r²SCAN+D3(BJ) gives W3S2Se2Te2 (P3m1, #156) (P3m1 order with 8% unlike pairs) an average volume per atom of 22 Å³ per atom.
vdW-DF2 predicts that Hf3Nb3Pt2 (Pmm2) (-1.5% uniaxial strain along [010]) has an average volume per atom of 20 Å³ per atom.
BEEF-vdW predicts that iridium monosilicide (P21/c, #14) (+2.4% biaxial strain in the (001) plane) has an average volume per atom of 14 Å³ per atom. In experiments on unstrained IrSi (Pnma), the volume is 13.99 Å³/atom (diffraction).
HSE06 hybrid DFT predicts that Nb5WCo4 (P4/mmm, #123) has an average volume per atom of 14 Å³ per atom.
r2SCAN meta-GGA predicts that TaCoAgAl (F-43m, #216) has an average volume per atom of 15 Å³ per atom.
r²SCAN+D3(BJ)-ATM predicts that Zr4C3O (R-3m, #166) has an average volume per atom of 13 Å³ per atom.
r²SCAN-L gives Nb3Cr (Immm, #71) an average volume per atom of 16 Å³ per atom.
r2SCAN meta-GGA predicts that Ta3Co4Al (P4/mmm, #123) has an average volume per atom of 13 Å³ per atom.